Simulation summary

Calculations on CsUF6 in R-3 with SevenNet-0 (machine-learned potential) yield a mean atomic volume of 20.9 Å^3/atom. When it is measured, the volume is 19.58 Å³/atom (diffraction).
Calculations on Al₂Fe₂Y in I4/mmm (spins ferromagnetic) with r2SCAN (remark: doubtful) yield a mean atomic volume of 17.0 Å^3/atom.
With PBEsol, we obtain for hexagonal NbB₂ a mean atomic volume of 9.1 Å^3/atom.
With SevenNet-l3i5+D3(BJ) (machine-learned potential), we obtain for PtS₂ in R-3m (at 6 GPa) a mean atomic volume of 19.3 Å^3/atom. Experimentally, PtS2 (P-3m1) at ambient pressure has a volume of 18.26 Å³/atom (diffraction).
Calculations on NiLaGe in P6₃/mmc with PET-OMat-S (machine-learned potential) yield a mean atomic volume of 21.3 Å^3/atom.
With PET-OMAD-S+D3(BJ) (machine-learned potential), we obtain for P₄S₉ in P2₁/c (+1% uniaxial strain along [100]) a mean atomic volume of 22.1 Å^3/atom. In experiments on unstrained P4S9 (P21/c), the volume is 25.03 Å³/atom (diffraction).
Calculations on In₃Pt₂Y₃ in P-62m with PBEsol yield a mean atomic volume of 22.6 Å^3/atom.
Calculations on SrHOCl in P6₃mc with MACE-MPA-0 (machine-learned potential) yield a mean atomic volume of 19.4 Å^3/atom.